According to r2SCAN, CuMgPt$_4$ (space group No. 65) has a formation energy of -0.39 eV per atom.
At the r2SCAN level, Heusler CrGeRu$_2$ shows a formation energy of -0.30 eV per atom.
According to r2SCAN, MnNi$_4$ (space group No. 87) has a formation energy of -0.11 eV per atom.
According to r2SCAN+U, In$_3$O$_7$V (space group No. 63) has a formation energy of -2.02 eV per atom.
At the r2SCAN level, Au$_{12}$Ca$_2$Pd$_5$ (space group No. 166) shows a formation energy of -0.33 eV per atom.
According to r2SCAN, BaZn(SeO3)2 (space group P21/c) has a formation energy of -1.59 eV per atom.
According to r2SCAN+rVV10, sulphur (space group No. 154) has a formation energy of 0.02 eV per atom. In experiments on S (monoclinic β, P21/c), the formation enthalpy is 0.3 kJ/mol (relative to rhombic sulfur).
According to r2SCANh, Y2FeCrO6 (space group P21/c) has a formation energy of -3.08 eV per atom.
According to r2SCAN+U+rVV10, 2H-silver gallate has a formation energy of -1.50 eV per atom.
At the r2SCAN level, Al$_2$O$_6$Se (space group No. 136) shows a formation energy of -2.10 eV per atom.
At the r2SCAN level, MnP-type nickel monosilicide shows a formation energy of -0.47 eV per atom. In the lab, it shows a formation enthalpy of -86.3 kJ/mol.
At the r2SCAN level, silver(I) orthoborate (space group No. 167) shows a formation energy of -1.03 eV per atom.
According to r2SCAN+rVV10, Cu$_3$Mn$_3$Te$_8$ (space group No. 166) has a formation energy of -0.27 eV per atom.
At the r2SCAN level, Co$_4$Fe$_3$Si (space group No. 139) shows a formation energy of -0.31 eV per atom.
At the r2SCAN+U+rVV10 level, nickel(II) perchlorate (space group No. 148) shows a formation energy of -0.22 eV per atom.
According to r2SCAN, CaO$_5$V$_3$ (space group No. 63) has a formation energy of -2.73 eV per atom.
According to r2SCAN, LiHf2Al3 (space group R-3m) has a formation energy of -0.36 eV per atom.
According to r2SCAN+rVV10, Ca$_4$Cu$_3$P$_5$Zn$_2$ (space group No. 194) has a formation energy of -0.94 eV per atom.
At the r2SCAN level, Pd$_7$RhSb$_{16}$Sm$_8$ (space group No. 119) shows a formation energy of -0.92 eV per atom.
At the r2SCAN level, HSc$_{16}$ (space group No. 156) (no spin) shows a formation energy of -0.03 eV per atom.
According to r2SCAN+U, Ni$_{24}$O$_{72}$Sr$_{23}$Zn (space group No. 8) (no spin) has a formation energy of -1.82 eV per atom.
According to r2SCAN+U+rVV10, Ca$_2$Fe$_7$O$_{11}$ (space group No. 12) has a formation energy of -1.98 eV per atom.
At the PBEsol level, C$_5$HfTi$_5$ (space group No. 12) shows a formation energy of -0.85 eV per atom.
According to r2SCAN, Cu$_2$Ge$_2$Nd (space group No. 139) has a formation energy of -0.59 eV per atom.
According to PBEsol, PdSn$_3$ (space group No. 64) has a formation energy of -0.33 eV per atom.
According to r2SCAN, ErPdGa2 (space group Cmcm) has a formation energy of -0.86 eV per atom.
According to r2SCAN, AuNiZr (space group No. 62) has a formation energy of -0.50 eV per atom.
According to PBEsol, MgMoN2 (space group P63/mmc) has a formation energy of -1.04 eV per atom.
At the r2SCAN level, Ce3Rh7Sb4 (space group C2/m) shows a formation energy of -0.83 eV per atom.
According to r2SCAN, SnYZr (space group No. 139) has a formation energy of -0.68 eV per atom.
According to r2SCAN+rVV10, Cu$_3$Mg$_2$Zn (space group No. 194) has a formation energy of -0.16 eV per atom.
According to r2SCAN, In24HfSi23O72 (space group P312) (no spin) has a formation energy of -2.38 eV per atom.